Computed values

Q: What does r²SCAN+D3(BJ) give for the point defect As<sub>Te</sub> (6-fold site) in InSbSeTe<sub>2</sub> in R3m (1 of 14 replaced)?
A: The cell parameter a is 4.182 Å, the lattice parameter c is 29.65 Å, the mean dopant–neighbour distance over the 6 closest atoms is 3.013 Å and the change in cell volume per atom is -0.849 %.

Q: What does PBE+D3(BJ) give for beta-indium monoselenide?
A: The cell parameter a is 4.033 Å, the lattice parameter c is 16.77 Å, the ρ is 5.447 g/cc, the avg. NN distance r<sub>NN</sub> is 2.661 Å and the mean layer spacing is 8.387 Å.
When InSe (P63/mmc) is measured, a = 4, c = 16.62 Å (powder, X-ray diffraction) and the density is 5.55 g/cm³ (hexagonal).

Task: estimate the r²SCAN+D3(BJ) result for Bi2Sb2STe5 in Cm.
Answer: cell parameter a 7.417 Å, b 4.280 Å and lattice parameter c 20.42 Å

Q: What does r²SCAN give for a sheet of In2TeSe?
A: The cell parameter a is 4.193 Å, the b is 21.70 Å, the avg. NN distance r<sub>NN</sub> is 2.718 Å, the height difference Δz between the highest and lowest atoms is 5.705 Å and the mean nearest-neighbour (NN) distance of selenium for a coordination number of 3 is 2.672 Å.

Task: estimate the GGA-PBE result for Al substituting for Pb in PbCdTe2 in R-3m (1 in 7).
Answer: cell parameter a 4.479 Å, lattice parameter c 21.58 Å, mean dopant–neighbour distance over the 6 closest atoms 2.930 Å and change in cell volume per atom -1.901 %

Q: What does r²SCAN+D3(BJ) give for the point defect Cl<sub>S</sub> (site 1 of 4) in W<sub>3</sub>MoS<sub>4</sub>Se<sub>4</sub> in Pm (1 of 8 replaced)?
A: The cell parameter a is 5.599 Å, the b is 3.232 Å, the lattice parameter c is 12.73 Å, the mean dopant–neighbour distance over the 3 closest atoms is 2.520 Å and the change in cell volume per atom is -0.104 %.

Task: estimate the GGA-PBEsol result for a (110)-oriented slab of CoAgAl<sub>2</sub> (around 8 Å in thickness, indices relative to the ordered structure's axes).
Answer: cell parameter a 4.037 Å, b 6.684 Å, avg. NN distance r<sub>NN</sub> 2.490 Å and height difference Δz between the highest and lowest atoms 6.204 Å

Q: What does GGA-PBE give for F substituting for O (next to 1 Cd, 2 Mg and 1 Zn) in MgCdZn2O4 in Pm (6.25% F)?
A: The cell parameter a is 4.765 Å, the b is 3.354 Å, the lattice parameter c is 6.769 Å, the mean dopant–neighbour distance over the 4 closest atoms is 2.242 Å and the change in cell volume per atom is 1.600 %.

Q: What does PBE+D3(BJ) give for the point defect Ta<sub>Sn</sub> (site 1 of 2) in SnPtS<sub>4</sub> in P3m1 (1 of 6 replaced)?
A: The cell parameter a is 3.606 Å, the lattice parameter c is 21.72 Å, the mean dopant–neighbour distance over the 6 closest atoms is 2.466 Å and the change in cell volume per atom is -0.383 %.

Task: estimate the GGA-PBEsol result for a (110)-oriented slab of disilicon dinitride oxide (film thickness ~9 Å).
Answer: cell parameter a 4.868 Å, b 5.250 Å, avg. NN distance r<sub>NN</sub> 1.656 Å and height difference Δz between the highest and lowest atoms 7.835 Å

Q: What does r²SCAN give for the point defect Ga<sub>Cd</sub> in LiLaCdP<sub>2</sub> in Pmmm (16.7% Ga-doped)?
A: The cell parameter a is 4.040 Å, the b is 4.147 Å, the lattice parameter c is 5.919 Å, the mean dopant–neighbour distance over the 8 closest atoms is 2.753 Å and the change in cell volume per atom is -0.659 %.

Task: estimate the GGA-PBEsol result for ZnGeAsP in I212121.
Answer: cell parameter a 5.517 Å, b 5.561 Å, lattice parameter c 10.97 Å, ρ 4.811 g/cc, avg. NN distance r<sub>NN</sub> 2.374 Å and mean nearest-neighbour (NN) distance of zinc for a coordination number of 4 2.391 Å

Task: estimate the GGA-PBEsol result for the point defect Se<sub>S</sub> in shandite-type Ni<sub>3</sub>Sn<sub>2</sub>S<sub>2</sub> (1 of 8 replaced).
Answer: cell parameter a 5.424 Å, lattice parameter c 13.12 Å, mean dopant–neighbour distance over the 3 closest atoms 2.292 Å and change in cell volume per atom 0.764 %

Q: What does GGA-PBEsol give for Ti substituting for Zr in ZrCu5 in F-43m (1 in 4)?
A: The cell parameter a is 6.765 Å, the mean dopant–neighbour distance over the 16 closest atoms is 2.807 Å and the change in cell volume per atom is -1.340 %.

Task: estimate the GGA-PBE result for PdNiGeSi in Pmn2<sub>1</sub>.
Answer: cell parameter a 3.359 Å, b 5.711 Å, lattice parameter c 6.032 Å, ρ 7.628 g/cc, avg. NN distance r<sub>NN</sub> 2.407 Å and separation of the closest pair of atoms 2.358 Å

Q: What does GGA-PBEsol give for Li substituting for Ni (next to 4 Co, 4 Fe and 4 Ni) in Fe2Co3Ni3 in P-4m2 (8.33% Li)?
A: The cell parameter a is 3.517 Å, the lattice parameter c is 6.843 Å, the mean dopant–neighbour distance over the 12 closest atoms is 2.479 Å and the change in cell volume per atom is 0.177 %.

Q: What does GGA-PBEsol give for Zn<sub>3</sub>SO<sub>6</sub> in R3?
A: The cell parameter a is 5.029 Å and the lattice parameter c is 13.75 Å.

Q: What does GGA-PBEsol give for TiNbCN in P3m1?
A: The cell parameter a is 2.962 Å and the lattice parameter c is 5.527 Å.

Task: estimate the GGA-PBEsol result for Ga substituting for In in Mo6InAs in Pm-3 (1 in 4).
Answer: cell parameter a 4.964 Å, mean dopant–neighbour distance over the 12 closest atoms 2.738 Å and change in cell volume per atom -1.139 %

Q: What does GGA-PBEsol give for SrAl<sub>2</sub>B<sub>2</sub>O<sub>7</sub> in R32?
A: The cell parameter a is 4.905 Å and the lattice parameter c is 24.14 Å.
As measured, it has a = 4.904, c = 23.935 Å (diffraction).

Q: What does GGA-PBE give for SnSiO4 in Pmn21?
A: The cell parameter a is 2.985 Å, the b is 9.176 Å, the lattice parameter c is 4.479 Å, the ρ is 5.706 g/cc, the avg. NN distance r<sub>NN</sub> is 1.879 Å and the mean nearest-neighbour (NN) distance of tin for a coordination number of 6 is 2.049 Å.

Task: estimate the r²SCAN result for Rb<sub>2</sub>SiBrI<sub>5</sub> in I4mm.
Answer: cell parameter a 8.054 Å, lattice parameter c 11.07 Å, ρ 4.226 g/cc, avg. NN distance r<sub>NN</sub> 2.909 Å and separation of the closest pair of atoms 2.407 Å

Q: What does GGA-PBEsol give for zirconium nickel tin in I-4m2 (-1% biaxial strain in the (001) plane)?
A: The cell parameter a is 4.249 Å and the lattice parameter c is 6.095 Å.

Task: estimate the GGA-PBEsol result for Ge substituting for In (site 1 of 2) in AgCuIn2Te4 in I-4 (1 in 8).
Answer: cell parameter a 6.296 Å, lattice parameter c 12.58 Å, mean dopant–neighbour distance over the 4 closest atoms 2.772 Å and change in cell volume per atom -0.553 %